First-principles data

orthorhombic GeS in Pnma by rVV10 => density 3.925 g/cm³, average nearest-neighbor distance 2.486 angstrom, lattice parameter a 10.78 angstrom, lattice parameter b 3.724 angstrom, unit-cell edge length c 4.413 angstrom, average of the 3 shortest interatomic distances from the S site 2.488 angstrom; vs observed: density = 4.2 g/cm³ (orthorhombic, B16 type), a = 10.47, b = 3.64, c = 4.3 Å (295 K, on the paper's own axes)
Ru₂GaP in P2₁, -3% axial strain along [001] at fixed cross-section by PBEsol => total energy per atom referenced to zero strain 12.20 meV/atom, uniaxial normal stress (compression negative) -9.609 GPa
Co₃Ni₄Cu₃ in P3m1, biaxially strained by -3% in the (0001) plane by PET-OMat-S (machine-learned potential) => V/N 10.6 Å³ per atom
rutile TiO2 in P42/mnm, +4.5% uniaxial strain along [110] by Buckingham (force field) => V/N 10.4 Å³ per atom; vs observed: unstrained TiO2 (P42/mnm): volume = 10.38 Å³/atom (diffraction)
Mn₂CoNi in P2/m by PBEsol => heat of formation 0.06 eV atom⁻¹
MgSn5O6 in P3m1, on the lattice of MgZn5O6 by PBE => average nearest-neighbor distance 2.015 angstrom, average of the 4 shortest interatomic distances from the Sn site 2.124 angstrom
cubic BaZrO₃ in Pm3̄m, R3m starting geometry by r2SCAN => lowest ω_opt(Γ) (< 0 if imaginary) 104.6 1/cm, mean high-frequency relative permittivity 4.482, polarization-averaged long-wavelength refractive index 2.117, birefringence (n_e − n_o) 0.000; vs observed: electronic permittivity = 4
CdZn₂Te₃ in P3m1, uniaxially strained by +2% along [11̄00] by PET-MAD-S 1.6 (machine-learned potential) => total energy per atom referenced to zero strain 2.079 meV/atom, uniaxial normal stress (compression negative) 1.057 GPa
Re₂Zn in I4/mmm by PBEsol => density 17.15 g/cm³, average nearest-neighbor distance 2.607 angstrom, lattice parameter a 3.066 angstrom, unit-cell edge length c 9.018 angstrom, average of the 14 shortest interatomic distances from the Zn site 2.824 angstrom
Ca₆GaN₅ in P6₃/mcm, using the Sr₆GaN₅ cell parameters by HSE06 => calculated energy band gap 1.67 eV
HfWTi₂O₈ in Pmm2, biaxially strained by +0.75% in the (001) plane by PBEsol => density of electronic states g(E) within roughly 0.4 eV on either side of the Fermi level 0.144 states/eV per atom, total energy per atom referenced to zero strain 1.001 meV/atom, ⟨σ_∥⟩ (tension positive) 1.260 GPa
Cr3InN in Pm-3m by r2SCAN => heat of formation 0.08 eV atom⁻¹